Computed values

BaNbBiO6 (space group P312, trigonal) by MS-PBEl => formation enthalpy -2.04 eV atom⁻¹
Mo4AlC2As (space group P-6m2, hexagonal), constrained to the Nb4AlC2As lattice by DFT (LDA) => density of states within about 0.2 eV of the Fermi energy 0.676 states/eV per atom
YMn2SiP (space group I4mm, tetragonal) by MACE-MPA-0 (machine-learned potential) => lowest zone-centre optic mode frequency (negative when imaginary) 143.3 cm^-1
CdB2GeO6 (space group R-3, rhombohedral) by DFT-PBEsol => elastic constant C33 174.4 GPa, elastic constant C44 48.63 GPa, Poisson's ratio (Voigt–Reuss–Hill average) 0.305, vL (polycrystal) 7.018 km s⁻¹, transverse elastic wave velocity in the polycrystal 3.718 km s⁻¹, Debye temperature from elastic constants 579.5 K
C3IN (space group P21/m) by DFT (LDA) => lowest zone-centre optic mode frequency (negative when imaginary) 29.56 cm^-1
BaIn2PbCl6 (space group R3) by hybrid DFT (HSE06) => elastic constant C13 9.86 GPa, elastic constant C33 12.51 GPa, elastic constant C44 6.07 GPa, Poisson's ratio (Voigt–Reuss–Hill average) 0.351, vL (polycrystal) 2.266 km s⁻¹, transverse elastic wave velocity in the polycrystal 1.087 km s⁻¹
Gd2S3-type Sc2O3 by DSH+SOC => calculated band gap 4.97 eV [experiment: Sc2O3 (Ia-3): band gap 6.0 eV (approximate)]
L12 TiPt3 (space group Pm-3m) by hybrid DFT (HSE06) => average volume per atom 14.9 Å³ per atom [experiment: volume 14.80 Å³/atom (diffraction)]
MgZn4Se2Te3 (space group R3m, rhombohedral), -2% [1-100] uniaxial strain by hybrid DFT (HSE06) => calculated direct band gap 1.491 eV, energy difference ΔE with respect to the unstrained lattice 2.144 meV/atom, uniaxial tensile stress (negative in compression) -1.237 GPa
NbC (space group P-6m2, hexagonal) by hybrid DFT (HSE06) => calculated band gap 0.00 eV [experiment: NbC (Fm-3m): band gap 0 eV (a metal, no gap)]
V2S5 (space group C2/c, monoclinic) by vdW-DF2 => highest spin moment of any atom 2.047 μ_B
AgZnSO4F (space group C2/c, monoclinic) by hybrid DFT (HSE06) => calculated direct band gap 4.530 eV
Ag2HgSnS2Se2 (space group Fmm2), +1.2% biaxial strain in the (001) plane by PET-OMAD-S (machine-learned potential) => average volume per atom 25.7 Å³ per atom
Rh4Ni2AlIn5 (space group I4/mmm, tetragonal), constrained to the Co4Ni2AlIn5 lattice by MACE-MPA-0 (machine-learned potential) (remark: without LO-TO splitting) => highest-frequency Γ mode without LO–TO splitting 283 cm^-1
BeZnCd4Te6 (space group Cm, monoclinic) by GW (G₀W₀@r²SCAN) => calculated direct band gap 2.184 eV
NbMoNiAl (space group F-43m) by hybrid DFT (HSE06) => formation enthalpy -0.16 eV atom⁻¹